Simulation summary

Q: What does hybrid DFT (HSE06) give for CaAl2O4 (P21/m)?
A: The calculated minimum vertical gap between the valence and conduction bands is 6.97 eV.

Q: What does DFT (r2SCAN) give for O6SrTeV (P-31c)?
A: The net magnetization is 0.00 μB/atom.

Task: estimate the r2SCAN, from the Fermi surface result for PtCu2Zn (P4/mmm).
Answer: average plasma frequency 6.64 eV

Task: estimate the r2SCAN+rVV10 result for the (041) surface of NbRhTe5 (Cmcm).
Answer: surface energy γ 0.30 J/m^2

Q: What does DFT (r2SCAN) give for BaKO4P (Pnma)?
A: The calculated energy band gap is 5.91 eV.

Task: estimate the DFT (r2SCAN) result for the (001) face of Cu2GeS4Sr (I-42m).
Answer: H2O adsorption energy E_ads from the exchange-correlation functional used in this trial -0.67 eV

Task: estimate the DFT (r2SCAN) result for U2O5 (C2/c).
Answer: cell volume per atom 16.0 A^3/atom
Experimentally, U2O5 (Pnma) has a volume of 16.04 Å³/atom (diffraction).

Q: What does r2SCAN+rVV10 give for GeHgK2S4 (I-42m)?
A: The shear elastic modulus is 16 GPa and the Young's modulus is 40 GPa.

Q: What does DFT (r2SCAN) give for Ca3N3V (Cmcm)?
A: The high-frequency dielectric constant ε∞ (r2SCAN) is 7.39.

Q: What does hybrid DFT (HSE06) give for CaCN2 (R-3m)?
A: The calculated energy band gap is 4.82 eV.

Task: estimate the DFT (r2SCAN) result for AlSc2Zn2 (Cmmm).
Answer: shear elastic modulus 55 GPa and Young's modulus 135 GPa

Task: estimate the DFT (r2SCAN) result for the (10-11) face of CrNi3Sb4 (P-3m1).
Answer: surface energy γ 0.85 J/m^2

Q: What does hybrid DFT (HSE06) give for BiO6SmSr2 (P21/c) (remark: 4f levels left out)?
A: The calculated energy band gap is 3.83 eV.

Task: estimate the DFT (r2SCAN) result for InY3 (P63/mmc).
Answer: elongation of the Wulff shape 1.02, Wulff shape flatness 1, mean specific surface energy of the Wulff polyhedron 1.011 J/m^2, E_form (5 nm NP) -0.119 eV atom⁻¹ and equilibrium morphology sphericity 0.95

Q: What does DFT (r2SCAN) give for CaMgS2 (R-3m)?
A: The formation enthalpy is -2.04 eV atom⁻¹.

Task: estimate the r2SCAN+rVV10 result for La4PbSb2 (I-42d).
Answer: calculated energy band gap 0.00 eV